Computed values

[DFT-PBEsol] beta-quartz silica: calculated E_g (direct) = 5.745 eV; vs experiment: SiO2 (P42/mnm): optical gap = 8.75 eV (single crystal, 290 K, optical absorption threshold)
[rev-vdW-DF2] ordered WTiS0.5Te3.5, sheet: ⟨d_NN⟩ = 2.664 Å, distance between the outermost atomic planes = 10.65 Å, lattice parameter a = 3.370 Å, unit-cell parameter b = 6.537 Å, mean first-shell distance ⟨R⟩ for the Ti site = 2.748 Å
[rev-vdW-DF2] MgO3Sn2 (#129), -2.25% equibiaxial strain in (001): strain perpendicular to the (001) plane = 2.158 %
[DFT-PBE] vanadium(V) oxide, sheet, uniaxial strain ε_xx = +1.5%, x ∥ shortest lattice vector: resulting in-plane strain in the transverse direction = -1.117 %